1. PrHoAl4 [No. 191]: BEEF-vdW (remark: 4f moments left out) net magnetic moment μ 0.00 μB/atom; vs measured: Ho0.5Pr0.5Al2 (alloy): saturation moment per atom 1.13 μB (4.2 K)
2. PdCu3(111) surface [No. 225]: PBE (remark: perhaps lowered by a distortion) surface energy γ 1.44 J m-2
3. ErPt [Cmcm], (110) surface: r2SCAN surface energy γ 1.46 J m-2
4. BP containing 10^17.9 Ge atoms/cm³, grown at 700 °C and anion richness 0.9 (0 = anion-poor, 1 = anion-rich): VASP (PBEsol) log₁₀(p/cm⁻³) 17.28, log10 concentration at the solubility limit (at./cm³) 13.49, thermodynamic supersaturation 0.858 eV
5. hexagonal ZrRuP: r2SCAN formation enthalpy -1.20 eV/atom
6. Tm2AlSi2(010) surface [No. 71]: r2SCAN E_vac − E_F 4.36 eV
7. CuZn [P4/nmm]: r2SCAN cell volume per atom 12.5 A^3/atom; vs measured: CuZn (Pm-3m): volume 12.77 Å³/atom (diffraction)
8. Hf4CS [No. 194]: r2SCAN formation enthalpy -0.92 eV/atom
9. CsAu4Sn3 [No. 123]: PBE cell volume per atom 27.8 A^3/atom
10. HfO2: monoclinic HfO2 with 1 Ag, 2 N and 1 H added, and 3 O removed, structure 01d19d: r2SCAN energy relative to the initial configuration -0.50 eV
11. Rb2SnCl4 [No. 42]: r2SCAN+rVV10 computed electronic band gap 2.92 eV
12. LaEuPd6 [No. 123]: r2SCAN (remark: the magnetic order is undecided) net magnetic moment μ 0.00 μB/atom
13. BaCuAu [No. 194]: r2SCAN+rVV10 formation enthalpy -0.43 eV/atom
14. Ga3Al2P5 [No. 36]: r2SCAN formation enthalpy -0.60 eV/atom
15. ZrW [Pm-3m]: r2SCAN+rVV10 net magnetic moment μ 0.00 μB/atom
16. K3Na2AlO4 [No. 1]: HSE06 computed minimum direct band gap 4.22 eV
17. LaPdBi2(001) surface [No. 129]: learned potential, on a structure that it relaxed and DFT didn't C adsorption energy from a machine-learned potential (structure relaxed with the same potential) 3.89 eV, E_ads(CH3) from MLIP relaxation 0.83 eV, carbon adsorption energy minus CH3 adsorption energy, relaxed and evaluated with a machine-learning interatomic potential 3.05 eV
18. TlAlO2(0001) surface [No. 155]: r2SCAN semi-local DFT ionization potential (IP) 5.22 eV, depth of the conduction band minimum below the vacuum level in semilocal DFT 2.21 eV
19. SrHfO3 [No. 62]: DD-r2SCANH with spin-orbit coupling lowest direct band-to-band transition energy minus band gap in DD-r2SCANH 0.00 eV
20. B2 NiGa [Pm-3m], interstitial H: r2SCAN binding energy of a single interstitial H atom -1.10 eV, relaxation volume of one H interstitial 4.0 Å3, Δμ_tot of the cell upon incorporation of a single H atom 0.00 μB
21. Nb2SnSb3 [Cm]: r2SCAN crystal density 8.07 g/cm3, decomposition energy (negative if stable) 37 meV atom⁻¹, cohesive energy E_c 4.20 eV/atom, density of states at the Fermi energy 0.41 per eV per atom
22. ZnBeS2 [No. 156]: HSE06 computed minimum direct band gap 4.48 eV
23. CaNi2Zn3 [P6/mmm], (10-10) surface: PET-MAD NH3 dissociation TS energy from a machine-learning potential on structures it optimized 0.20 eV, E_ads(NH3, molecular) (MLIP energies and geometries) -0.75 eV, dissociative adsorption energy of NH3 with fragments on neighboring sites, relaxed and evaluated with a machine-learned potential -1.64 eV
24. Sr3AuH5 [No. 63]: r2SCAN formation enthalpy -0.61 eV/atom